Sr2RuSi (R3m) by r²SCAN+rVV10 => atomic volume 30.7 Å³ per atom
VAlLa2O6 (C2/m) by hybrid DFT (HSE06) => atomic volume 11.4 Å³ per atom
W6VFeSe16 (Pmm2) by r²SCAN+rVV10 => atomic volume 20.6 Å³ per atom
ordered AgSn0.25Ge0.75PH3I2Br (P1) by hybrid DFT (HSE06) => atomic volume 28.1 Å³ per atom
In2Ca5Sb6 (Pbam) by r²SCAN+rVV10 => atomic volume 30.2 Å³ per atom
FePd (P2/m) by DFT (r2SCAN) => atomic volume 13.7 Å³ per atom
Na3ScCl6 (P21/c) by r²SCAN+rVV10 => atomic volume 22.9 Å³ per atom
CsPdCu5P2 (P4/mmm) by DFT (r2SCAN) => atomic volume 18.2 Å³ per atom
CuInSe2 (C2/m) by r²SCAN+rVV10 => atomic volume 23.5 Å³ per atom [experiment: CuInSe2 (I-42d): volume 24.24 Å³/atom (diffraction)]
Li3Cd20SbSe24 (R3) by r²SCAN+rVV10 => atomic volume 27.9 Å³ per atom
ZnAl2S4 (I-4) by DFT (r2SCAN) => atomic volume 20.8 Å³ per atom [experiment: ZnAl2S4 (Fd-3m): volume 17.88 Å³/atom (diffraction)]
SnTa2Zr2C3Sb (P3m1) by r²SCAN+rVV10 => atomic volume 16.1 Å³ per atom
ordered Hf0.5Zr1.5Fe3Al (Cm) by DFT (r2SCAN) => atomic volume 15.5 Å³ per atom
TiHf2Sr8Ge5O24 (I4_1/amd) by DFT (r2SCAN) => atomic volume 11.8 Å³ per atom
wadeite-type HfK2Si3O9 by DFT (PBEsol) => atomic volume 14.1 Å³ per atom
InZn3LiS5 (P1) by r²SCAN+rVV10 => atomic volume 20.5 Å³ per atom